First-principles data

- lithium titanium fluoride Li2TiF6 (space group P4_2/mnm, #136): DFT-PBE lattice constant a 4.719 Å, lattice constant c 9.059 Å, density 2.894 g/cm³, mean distance to the nearest neighbour 1.926 Å, shortest distance from Li to its first shell of neighbours 2.048 Å, longest distance from Li to its first shell of neighbours 2.120 Å; vs experimental value: a = 4.63, c = 8.935 Å (diffraction)
- Hf4S7Se (space group R3m): BLYP hole mass (harmonic mean over directions) 0.561 m_e